- GeSi5 (P3m1), +2% (0001) biaxial strain: PET-OMAD-S (machine-learned potential) cell volume per atom 21.1 Å3/atom
- face-centered cubic Ag, uniaxial [110] strain of +3%: DFT (r2SCAN) cell volume per atom 17.4 Å3/atom; vs lab value: unstrained Ag (Fm-3m): volume 17.06 Å³/atom (diffraction)